Simulation summary

Formula & Space group & System & Theory & Remark & Result & lab value \\
\hline
BeHoGe & #194 & - & DFT (r2SCAN) & - & volume 17.6 Å3/atom & - \\
(001) GaMn2CuO6 surface & #15 & on: cation & r²SCAN+U & with the H2O split & energy of adsorption of H2O at a metal or metalloid ion site -1.35 eV; adsorption energy difference (CO minus H2O) at a metal or metalloid cation site -0.74 eV & - \\
alpha-PbO2-type germanium(IV) oxide & - & - & hybrid DFT (HSE06) & - & calculated bandgap energy 3.98 eV & GeO2 (rutile, P42/mnm): band gap 4.68 eV (10 K, optical absorption) \\
FeSb8B7F64 & #6 & - & r²SCAN+rVV10 & the magnetic order is undecided & total magnetic moment per atom 0.06 μB/atom & - \\
ZnCu2GeO4 & #12 & - & DFT (r2SCAN) & - & compression modulus 154 GPa & - \\
Tc3C & #187 & - & DFT (PBEsol) & - & total magnetic moment per atom 0.00 μB/atom & - \\
WGaK3N4 & #52 & - & DFT (r2SCAN) & - & elastic shear modulus 20 GPa; elastic modulus 53 GPa & - \\
yttrium sesquioxide & #167 & - & DFT (r2SCAN) & - & total magnetic moment per atom 0.00 μB/atom & - \\